Task: estimate the HSE06 result for GaBAsSb (R3m).
Answer: calculated band gap 0.00 eV

Q: What does HSE06@PBE give for hexagonal MoSeTe (P-6m2) (-2.25% (0001) biaxial strain, out-of-plane dimension fixed)?
A: The calculated band gap is 0.76 eV.

Q: What does PBEsol give for trigonal Ge2InSbTe5 (P3m1)?
A: The calculated band gap is 0.00 eV.

Task: estimate the HSE06@PBE result for monoclinic Ga2In2S3Se (Pm).
Answer: calculated band gap 2.31 eV

Q: What does PBEsol give for Si3C2Ge (P63mc)?
A: The calculated band gap is 0.00 eV.

In the lab, unstrained MgGeO3 (Pbca) shows an optical gap of 5.68 eV (polycrystal, 295 K, diffuse reflectance).
Q: What does HSE06@PBE give for rhombohedral MgGeO3 (magnesium metagermanate) (R32) (+1.6% (11-20) biaxial strain, out-of-plane dimension fixed)?
A: The calculated band gap is 4.56 eV.

Q: What does PBE give for HfZr2TiN4 (Pmm2) (+1.5% uniaxial strain along [100])?
A: The calculated band gap is 0.00 eV.

Q: What does PBE give for tetragonal NbRuSr2O6 (I4/m) (+1.6% (001) biaxial strain, out-of-plane dimension fixed)?
A: The calculated band gap is 0.00 eV.

Q: What does HSE06@PBE give for rhombohedral AlY3O6 (R3) (biaxial ε∥ = +1.6%, (0001) plane)?
A: The calculated band gap is 6.11 eV.

Task: estimate the PBE result for Cu2NiSn (Amm2) (+2.4% uniaxial strain along [010]).
Answer: calculated band gap 0.00 eV

Task: estimate the HSE06 result for a free-standing 2D crystal of TiBr2 (titanium dibromide) (uniaxial strain of +2.4% parallel to the shortest primitive vector, no Poisson relaxation).
Answer: calculated band gap 0.66 eV

Task: estimate the LDA result for GeGa2Te4 (R3m) (+1.6% biaxial strain in the (0001) plane, other dimensions held).
Answer: calculated band gap 0.00 eV